First-principles data

## Mo2S3Te (P21/m)
PBE+D3(BJ) results
ΔHf: -0.81 eV atom⁻¹

## PdPtGeSi (Pmn21), (100) surface, 7.1 Å film
PW91 results
remark: doubtful: it includes the strain energy of another functional's geometry
surface energy σ: 1.24 J/m2

## monoclinic AlIn5As6 (#8), (010) surface, film thickness 19.2 Å
DFT (PBE) results
ionization potential (IP): 4.79 eV

## tetragonal CsTlClBr (#99), (110) surface, film thickness 6.9 Å
DFT (PBE) results
mean distance to the closest neighbouring atom: 3.096 angstrom
slab thickness between the outermost nuclei: 3.570 angstrom
smallest interatomic separation: 2.920 angstrom

## tetragonal AlIn (#123), zinc dopant on an indium site, 1 in every 16 substituted
DFT (r2SCAN) results
density of states within about 0.4 eV of the Fermi energy: 0.415 states/eV per atom

## trigonal ZrTaN2 (#164)
PET-OMat-S (machine-learned potential) results
volume: 11.8 Å³ per atom

## orthorhombic LaNiSi2 (#63)
WC results
density of states within about 0.2 eV of the Fermi energy: 0.442 states/eV per atom

## monoclinic PdNi7Ge4Si4 (#6), neutral nickel vacancy (site 1 of 5), 32-site supercell
DFT (r2SCAN) results
density of states within about 0.4 eV of the Fermi energy: 0.296 states/eV per atom

## alpha-GeTe (R3m), (11-20) surface, 6.2 Å film
hybrid DFT (HSE06) results
electron affinity (EA): 4.20 eV
measured: GeTe (R3m): electron affinity = 4.2 eV (2e+20 carriers per cm³, from Al-Al2O3-GeTe junction, tunnelling)

## hexagonal CaAgP (#189)
DFT (PBE) results
lattice constant a: 7.067 angstrom
unit-cell edge length c: 4.202 angstrom
measured: a = 7.045, c = 4.174 Å (powder, Guinier X-ray diffraction)

## trigonal Pt4SSe6Te (#156), bismuth dopant on a selenium site (site 3 of 6), 1 in every 24 substituted
DFT (r2SCAN) results
remark: doubtful: it includes the strain energy of another functional's geometry
ΔE_sub: 0.22 eV

## tetragonal WMoCuAl5 (#123)
DFT (PBEsol) results
ΔHf: -0.20 eV atom⁻¹

## orthorhombic HfTiO4 (#18), (010) surface, film thickness 5.1 Å
rev-vdW-DF2 results
calculated electronic band gap: 2.91 eV
measured: HfTiO4 (orthorhombic, Pbcn): optical gap = 3.42 eV (film, as deposited, indirect allowed transition, XPS Hf:Ti 0.48:0.52, optical absorption)

## monoclinic TaNbGa6 (#12), (010) surface, film thickness 5.7 Å
DFT (PBE) results
surface energy σ: 1.49 J/m2

## tetragonal Sn3PbSe2Te2 (#139)
SevenNet-l3i5 (machine-learned potential) results
remark: doubtful: the cell and its end members may not have kept one structure
energy of mixing ΔE_mix (reference states: Pb2SeTe and Sn2SeTe, both in space group P4/mmm): -2.301 meV atom⁻¹

## bcc Mo, (311) surface, film thickness 5.7 Å
spline MEAM (force field) results
surface energy σ: 3.06 J/m2
measured: Mo (Im-3m): mean surface energy = 1.96 J/m² (solid-vapor, at the melting point)